Simulation summary

At the DFT (PBE) level, ordered W0.5Mo0.5N (space group P63/mmc) (+0.8% biaxial strain in the (0001) plane) shows a mean atomic volume of 10.3 Å^3/atom.
According to PBE+D3(BJ), ordered In0.5Ga0.5S (space group P-3m1) has an effective mass of electrons of 0.17 m_0.
At the DFT (PBE) level, HfWMo2N4 (space group P2/m) shows a density of states within about 0.2 eV of the Fermi energy of 0.447 states/eV per atom.
At the DFT (PBE) level, kyanite (Al2SiO5) (+3% uniaxial strain along [001], other dimensions held) shows a tension-positive uniaxial stress of 9.259 GPa.
According to MACE-MPA-0 (machine-learned potential), TiMo2 (space group P-3m1) has a mean atomic volume of 15.8 Å^3/atom.
According to DFT (PBE), BaFe2HfO6 (space group R3) has a mean atomic volume of 12.7 Å^3/atom.
At the DFT-LDA level, LaYSc2O6 (space group Cm) (+2% biaxial strain in the (001) plane, other dimensions held) shows a calculated electronic band gap of 3.24 eV.
At the PBE+D3(BJ) level, AgAlS2 (space group P3m1) (+2% uniaxial strain along [1-100]) shows a hole eff. mass (directional harmonic avg.) of 0.689 m_0, a strain energy per atom of 2.306 meV atom⁻¹ and a tension-positive uniaxial stress of 2.002 GPa.
At the PBE+D3 level, Ruddlesden-Popper Sr2SnO4 (space group I4/mmm) (-1% biaxial strain in the (100) plane) shows a calculated lowest direct bandgap of 3.316 eV. In experiments on unstrained Sr2SnO4 (Cmce), the optical gap is 4.6 eV (roughly, at an unstated temperature, by optical absorption).
At the DFT (PBE) level, ordered Hf0.5Zr0.5N (space group Pmmn) (-2% biaxial strain in the (001) plane) shows a density of states within about 0.2 eV of the Fermi energy of 0.245 states/eV per atom, a strain energy per atom of 17.91 meV atom⁻¹ and a direction-averaged in-plane stress σip (positive for tension) of -12.27 GPa.
At the GFN1-xTB (tight binding) level, ordered Ge0.3Si0.7 (space group Cm) (-0.8% uniaxial strain along [010]) shows a mean atomic volume of 22.6 Å^3/atom.
At the r2SCAN+D3(BJ) level, ordered GaSe0.5S0.5 (space group P-3m1) shows a calculated electronic band gap of 1.66 eV.
According to MACE-MPA-0+D3(BJ) (machine-learned potential), ordered Mg0.625Zn0.375O (space group R3m) has a heat of formation of -2.41 eV per atom.
At the DFT (PBEsol) level, Cs4TlF5 (space group C2/m) (remark: doubtful) shows an effective mass of electrons of 1.03 m_0.
At the PET-OMat-S (machine-learned potential) level, Fe3MnB2 (space group Fmm2) shows a heat of formation of -0.31 eV per atom.
At the DFT (PBE) level, Cu8O3S (space group P-42m) (+2% uniaxial strain along [110]) shows an effective mass of electrons of 0.36 m_0.
At the LAK level, VNbO4 (space group Cmmm) shows a magnetization M of 0.33 μB/atom.
At the DFT (PBEsol) level, YIn3N4 (space group R-3m) (on the lattice of YSc3N4) (remark: without LO-TO splitting) shows a top zone-centre optical mode of 634 cm-1.
At the DFT (PBEsol) level, BaTe2 (space group I4/mcm) (+2% biaxial strain in the (001) plane, other dimensions held) shows an effective mass of electrons of 0.34 m_0.
According to AM05, strontiofluorite (SrF2) has a mean atomic volume of 16.2 Å^3/atom. When SrF2 (Fm-3m) is measured, the volume is 15.54 Å³/atom (diffraction).
According to HSE06@PBE, ordered InSe0.5S0.5 (space group R3m) has a calculated lowest direct bandgap of 0.937 eV.
At the vdW-DF level, Ge2Sc2Te5 (space group Cm) (remark: doubtful) shows an effective mass of electrons of 1.30 m_0.
At the DFT (PBEsol) level, FeCo3PtNi3 (space group P-4m2) (+0.8% uniaxial strain along [001]) shows a mean lateral strain ε_lat of -0.306 %.
At the AM05 level, SrZnF4 (space group Cmc21) (on the lattice of BaZnF4) shows an effective mass of electrons of 0.52 m_0.